Computed values

Task: estimate the DFT-r2SCAN result for NiCoTc2Th2Si4 (Ibam, no. 72).
Answer: bulk modulus 155 GPa

Q: What does DFT-r2SCAN give for Zr3La2N6 (C2/m, no. 12)?
A: The bulk modulus is 162 GPa.

Q: What does DFT-r2SCAN give for Cu2Co2Te5Se (Pmmn)?
A: The bulk modulus is 67 GPa.

Q: What does DFT-r2SCAN give for GaDy3O6 (Cmc2_1, no. 36)?
A: The bulk modulus is 157 GPa.

Q: What does r²SCAN+rVV10 give for Zr6CuBi6S19Cl5 (Pmn2_1, no. 31)?
A: The bulk modulus is 31 GPa.

Q: What does r²SCAN+rVV10 give for Sc16Ni4KGe4Te16 (P2/m, no. 10)?
A: The bulk modulus is 46 GPa.

Task: estimate the DFT-r2SCAN result for ZrY2Ba2Li3KO9 (C222_1, no. 20).
Answer: bulk modulus 93 GPa

Task: estimate the DFT-r2SCAN result for Tl2HfO3 (P21/m).
Answer: bulk modulus 31 GPa

Q: What does r²SCAN+rVV10 give for Sc3CsTe4 (P-3m1, no. 164)?
A: The bulk modulus is 44 GPa.

Task: estimate the r²SCAN+rVV10 result for Al4InTl3Na4K4F24 (P-43m, no. 215).
Answer: bulk modulus 58 GPa

Task: estimate the r²SCAN+U result for calcite-type strontium carbonate (R-3c, no. 167).
Answer: bulk modulus 69 GPa
Measurements on SrCO3 (Pnma) find a bulk modulus of 62 GPa (powder, high-pressure X-ray diffraction).

Task: estimate the DFT-PBEsol result for Pt5Ge4 (I4/m, no. 87).
Answer: bulk modulus 124 GPa